Calculated properties

formula  space group  case  method  remark  ionization energy [eV]  lab value
InCl  -  (001) film, film thickness ~9 Å  DFT (PBEsol)  -  5.14  -
ZnSiN2(11-20) surface  R3m  film 4.6 angstroms in thickness  PW91  -  5.44  -
CuPt-ordered In2PAs  R3m  (11-20) surface, 8.6 Å film  DFT (PBE)  -  5.06  -
PtS2  P-3m1  sheet, 2-layer slab  DFT-LDA  -  5.71  -
α-quartz GeO2(10-11) surface  P3_221  film 10.5 angstroms in thickness  DFT (PBE)  -  7.59  -
ordered Hf0.5Zr0.5O2(010) surface  P2_1/m  film 5.4 angstroms in thickness  DFT (PBE)  doubtful: the cell's symmetry or starting geometry may have kept it from a lower structure  5.13  -
ordered InTe0.25Se0.25S0.5  Cm  sheet, 2-layer slab  PBE0@PBE  doubtful  6.55  -
RbAlO2(010) surface  Pna2_1  film 11.9 angstroms in thickness  DFT (PBEsol)  -  4.43  -
ordered Sb2Te2.5Se0.5(010) surface  Cm  film 4.2 angstroms in thickness  DFT-LDA  -  4.90  -
GaAlO3  R-3  (0001) surface, 17.7 Å film  HSE06@PBE  -  7.94  -
ordered In0.75Ga0.25Se0.75S0.25  -  sheet  DFT (PBEsol)  -  6.03  -
rutile (TiO2)  -  (001) surface plane, film 8.9 angstroms in thickness  WC  -  6.35  ionisation energy 7.36 eV (single crystal, (001) face, photoelectron spectroscopy)
rock-salt PbSe(001) surface  -  film 9.2 angstroms in thickness  HSE06 hybrid DFT  -  4.71  -
GaAs(110) surface  -  film 4.0 angstroms in thickness  HSE06 hybrid DFT  -  5.65  ionisation energy 5.47 eV ((110) face, 300 K, photoelectric threshold)
AlPO4(001) surface  P2_1  film 4.5 angstroms in thickness  DFT (PBE)  -  8.24  -
naumannite (Ag2Se)  -  (100) surface plane, film 4.5 angstroms in thickness  DFT (PBEsol)  -  5.48  -
Si3N4  -  (0001) film, about 7 Å thick, with phosphorus in place of the outermost nitrogen  DFT (PBEsol)  -  5.84  -
ZrO2  -  (100) film, about 7 Å thick, with S for the outermost O  r2SCAN meta-GGA  -  6.93  -
WMo2S2Se4  -  sheet  DFT (PBE)  -  5.41  -
InTiF4(110) surface  P-43m  film 7.3 angstroms in thickness  DFT (PBE)  doubtful: the cells may differ in a second way, such as a distortion that only some of them made, so their differences needn't come from the stated change  3.07  -
ordered Ga0.25Al0.75Sb(11-20) surface  R3m  film 8.7 angstroms in thickness  r²SCAN+D3(BJ)  -  5.00  -
CdS  -  (110) film, about 10 Å thick, with Se for the outermost S  DFT (PBEsol)  -  5.70  -
TlGaAlP3(010) surface  Imm2  film 8.0 angstroms in thickness  DFT (PBE)  -  5.18  -
YScAlN3  P3m1  (11-20) surface, 6.4 Å film  DFT (PBEsol)  -  3.41  -